Computed values

Compound	Symmetry	Case	Functional	Remark	Result	experiment
HfZrI4Cl2	#6	2/2 superlattice	vdW-DF	doubtful: it includes the strain energy of another functional's geometry	formation energy -1.54 eV atom⁻¹	-
Nb4Se3S3	#2	2/2 superlattice	HSE06	doubtful: the cells may differ in a second way, such as a distortion that only some of them made, so their differences needn't come from the stated change	DOS within ~0.4 eV of E_F 0.271 states/eV per atom	-
GaVO4 (gallium vanadium oxide)	#13	-	BEEF-vdW	-	m_e* 1.43 mₑ	-
TaSi (tantalum silicide)	#62	-	SCAN	-	DOS within ~0.4 eV of E_F 0.495 states/eV per atom	-
Ta-Co-Mo compound TaCoMo	#74	1/1 superlattice	EAM (force field)	-	elastic-constant Debye temperature T_D 300.1 K	-
Ti-Rh-Cu compound TiRhCu	#63	-	SevenNet-0 (machine-learned potential)	doubtful: it relaxed to a cell whose proportions differ from the given one's by over 8%	volume 14.0 Å^3/atom	-
VWB4 (vanadium tungsten boride)	#47	1/1 superlattice	r2SCAN	-	volume 8.3 Å^3/atom	-
CaCdSi2O6	#123	1/1 superlattice	HSE06	-	volume 9.1 Å^3/atom	-
Zr4Ta2BiSb (zirconium tantalum bismuth antimonide)	#123	2/2 superlattice	OFR2	-	formation energy -0.28 eV atom⁻¹	-
LiYbAg2SbP	#156	1/1 superlattice	r2SCAN	doubtful: the average over energy may be far from the value at the Fermi level itself, and can even change the other way	DOS within ~0.4 eV of E_F 2.044 states/eV per atom	-
Ti6GeSb	#38	1/1 superlattice	WC	-	formation energy -0.42 eV atom⁻¹	-
Pd-Al compound Pd3Al	#221	-	HSE06	-	DOS within ~0.4 eV of E_F 0.537 states/eV per atom	-
CdCN2	R-3m	-	PBEsol	-	photon energy at which the absorption coefficient reaches 10 μm⁻¹ 3.870 eV; reflectance R at λ = 589 nm 15.99 %; refractive index at a wavelength of 589 nm 2.332; extinction coefficient at 589 nm 0.000; refractive index at a wavelength of 193 nm 1.975; extinction coefficient at 193 nm 1.194	-
MnTe (manganese telluride)	#225	-	PBEsol	not the ground state	net spin moment 2.11 Bohr magnetons per atom	-
La2AlFeO6 (lanthanum aluminum iron oxide)	#225	1/1 superlattice	LDA	doubtful	formation energy -3.22 eV atom⁻¹	-
ZnCdC2N4	R-3m	1 + 1 superlattice	PET-MAD-S 1.6 (machine-learned potential)	-	Hill-averaged shear modulus G_H 30.02 GPa; Young's modulus (Voigt–Reuss–Hill average) 82.40 GPa; C11 119.5 GPa; C12 77.66 GPa; C13 83.59 GPa; C33 326.3 GPa	-
MgSnSi2O6	-	sheet, two layers, parallel, Sn over Mg	HSE06+D3	doubtful: two programs disagree under rev-vdW-DF2	theoretical energy gap 2.33 eV	-
Co-Pd compound CoPd3	#194	-	HSE06	-	DOS within ~0.4 eV of E_F 0.689 states/eV per atom; spin polarization P close to the Fermi level -70.71 %; maximum local spin moment 2.472 μ_B	CoPd3 (alloy, Fm-3m): ordered moment = 2 μB (for Co, neutron diffuse scattering)
Ca2Ni3CuSiGe	P3m1	1 + 1 superlattice	r2SCAN	-	crystallographic density D_x 5.034 g/cm^3; average nearest-neighbor distance 2.474 Å; a-axis lattice constant 4.029 Å; length of lattice vector c 9.865 Å; mean separation ⟨d⟩ between silicon and its 6 closest neighbors 2.364 Å; mean separation ⟨d⟩ between germanium and its 6 closest neighbors 2.358 Å	-
Ta-V-W-Mn compound Ta4VWMn2	#123	1/1 superlattice	PBEsol	-	DOS within ~0.4 eV of E_F 0.712 states/eV per atom	-
InSb2Se	-	sheet, two layers, turned 180°, Sb over Se	optB86b-vdW	doubtful	workfunction 5.30 eV	-
BSe	-	sheet, two layers, parallel, Se over B	HSE06+D3	-	theoretical energy gap 3.29 eV	-
NaCuMnTeSe	#156	1/1 superlattice	HSE06	-	crystallographic density D_x 4.857 g/cm^3; average nearest-neighbor distance 2.734 Å; a-axis lattice constant 4.287 Å; length of lattice vector c 7.477 Å; mean separation ⟨d⟩ between tellurium and its 4 closest neighbors 2.648 Å; mean separation ⟨d⟩ between selenium and its 4 closest neighbors 2.633 Å	-
La-Au-In compound LaAu4In	#216	-	PET-OMat-S (machine-learned potential)	-	ν (Hill average) 0.427; polycrystalline longitudinal sound velocity 2.939 km/s; v_t (polycrystal) 1.051 km/s; elastic-constant Debye temperature T_D 127.4 K	-
KErO2 (potassium erbium oxide)	#166	-	r2SCAN	-	volume 15.8 Å^3/atom	volume = 15.78 Å³/atom (diffraction)
TiP-type MoC	-	-	PBEsol	-	theoretical energy gap 0.00 eV	MoC (phase not stated): band gap = 0 eV (a metal, no gap)
TaMoC2 (tantalum molybdenum carbide)	#187	2/2 superlattice	PBEsol	-	theoretical energy gap 0.00 eV	-
Mg-Pd-Pt-Cu compound Mg4PdPtCu6	#166	2/2 superlattice	vdW-DF2	doubtful: it includes the strain energy of another functional's geometry	formation energy -0.31 eV atom⁻¹	-
Cu2SiGeAs2Te2	#160	1/1 superlattice	WC	-	DOS within ~0.4 eV of E_F 0.306 states/eV per atom	-
Pb3SnTe4 (lead tin telluride)	#12	-	r2SCAN	-	formation energy -0.45 eV atom⁻¹	-
Hf-Ti-Cr compound HfTiCr4	#216	1/1 superlattice	PBEsol	-	B_0 209 GPa	-
CoNiSi2	P21/m	2 + 2 superlattice	PET-OMat-S (machine-learned potential)	-	volume 11.4 Å^3/atom	-